First-principles data

1. hexagonal CdOSSr in P6₃mc: TASK calculated E_g^dir − E_g (TASK) 0.00 eV
2. cubic O₃RaZr in Pm-3m: DD-r²SCANH with spin-orbit coupling E_g^dir − E_g (DD-r2SCANH) 0.02 eV
3. rhombohedral Ba₃O₉Tb₄ in R32, (10-17) facet: r2SCAN surface formation energy 1.02 J m-2
4. cubic Ga₄Rb₄Sb₁₂SnZn₆ in I-43m: r2SCAN total magnetic moment per atom 0.00 μB/atom
5. Mg3TeO6 in R3: r2SCAN density 4.68 g/cm³, E_hull (compound itself excluded from the hull) 11 meV atom⁻¹, E_coh per atom 4.78 eV per atom [experiment: Mg3TeO6 (R-3): density = 4.45 g/cm³ (single crystal, X-ray density, X-ray diffraction)]
6. orthorhombic HMoNaO₅Zn in Pnma: r²SCAN+rVV10 bulk modulus 66 GPa
7. monoclinic Gd₅O₁₂Ru₂ in C2/m: HSE06 calculated band gap 2.11 eV
8. orthorhombic Ba₂O₅Sc₂ in Pbam: r2SCAN electronic dielectric constant 4.10, frequency of the lowest Γ-point optical mode 72 1/cm, maximum phonon frequency ω_max at Γ (with NAC) 730 1/cm
9. trigonal BrClO₂TmY in P3m1: HSE06 (remark: 4f levels left out) calculated band gap 4.95 eV
10. rhombohedral MgSb₂Te₄ in R-3m, temperature: 300, bands: hse06, carriers: electrons, doping: 19: strained cells' stresses (r²SCAN+rVV10) longitudinal elastic modulus (AMSET input) 56 GPa
11. orthorhombic Al₂AsGeK in Pnma, (001) facet: r²SCAN+rVV10 valence band maximum below the vacuum level 3.04 eV
12. orthorhombic IrS₂SbZn in Pca2₁: G0W0 with the Wannier-Mott model (from r²SCAN) (remark: with the binding by the Wannier-Mott model) lowest direct exciton energy (G0W0+BSE) 2.28 eV
13. hexagonal AcCaSb₂ in P6₃/mmc: HSE06 calculated band gap 0.50 eV
14. brenkite (CCa₂F₂O₃): r²SCAN, harmonic highest lattice vibrational frequency from the r2SCAN meta-GGA 1569 1/cm, lowest phonon frequency at cell-doubling wave vectors from r2SCAN (negative values denote imaginary modes) 23 1/cm, upper edge divided by lower edge of the lowest-frequency gap in the r2SCAN phonon spectrum (set to 1 without a gap) 1.6
15. tetragonal As₂BeSi in P-42c: r2SCAN high-frequency dielectric constant ε_∞ (r2SCAN) 9.74
16. B2 InTe: r²SCAN+rVV10 cell volume per atom 28.1 Å^3/atom [experiment: InTe (Fm-3m): volume = 29.22 Å³/atom (diffraction)]